With DFT-r2SCAN, we obtain for zinc blende indium antimonide (remark: without LO-TO splitting) a highest zone-center phonon frequency of 173 cm⁻¹. Experiment gives it a highest zone-centre phonon of 179.5 cm⁻¹ (300 K, THz-TDS and far-FTIR reflectivity). With PET-MAD-S 1.6+D3(BJ) (machine-learned potential), we obtain for trigonal tellurium (ε_biax = +1% in the (0001) plane) (remark: without LO-TO splitting) a highest zone-center phonon frequency of 137 cm⁻¹. In the lab, unstrained Te (hexagonal (trigonal) tellurium, P3121) shows a highest zone-centre phonon of 141.1 cm⁻¹ (Raman). Calculations on Ca2InO6Ta (P4/mmm) with DFT-PBE (remark: without LO-TO splitting) yield a highest zone-center phonon frequency of 795 cm⁻¹. With DFT-PBEsol, we obtain for Ru4PbSi3 (R3) (remark: without LO-TO splitting) a highest zone-center phonon frequency of 405 cm⁻¹. Calculations on ferroelectric lithium niobate (-1% uniaxial deformation along [1-100]) with DFT-PBEsol (remark: without LO-TO splitting) yield a highest zone-center phonon frequency of 877 cm⁻¹. As measured, unstrained LiNbO3 (R-3) has a highest zone-centre phonon of 738 cm⁻¹ (powder, Raman scattering). With DFT (LDA), we obtain for LaY (P-6m2) (at 8 gigapascals) (remark: without LO-TO splitting) a highest zone-center phonon frequency of 140 cm⁻¹. Calculations on Cu2H2OS (Pm) with DFT-PBE (remark: without LO-TO splitting) yield a highest zone-center phonon frequency of 3607 cm⁻¹. With DFT (LDA), we obtain for AsClHg2 (R3m) (remark: without LO-TO splitting) a highest zone-center phonon frequency of 198 cm⁻¹. With DFT-PBE, we obtain for MoSi6W2 (C222) (remark: without LO-TO splitting) a highest zone-center phonon frequency of 413 cm⁻¹. With PET-MAD-S 1.6 (machine-learned potential), we obtain for ordered AlP0.25As0.25Sb0.5 (P3m1) (remark: without LO-TO splitting) a highest zone-center phonon frequency of 418 cm⁻¹. With PET-OMAD-S (machine-learned potential), we obtain for hafnium monosilicide (Pnma) (at the lattice parameters of TiSi) (remark: without LO-TO splitting) a highest zone-center phonon frequency of 516 cm⁻¹. With PET-OMat-S (machine-learned potential), we obtain for ordered W0.5Mo1.5AgPt (Pmm2) (remark: without LO-TO splitting) a highest zone-center phonon frequency of 228 cm⁻¹.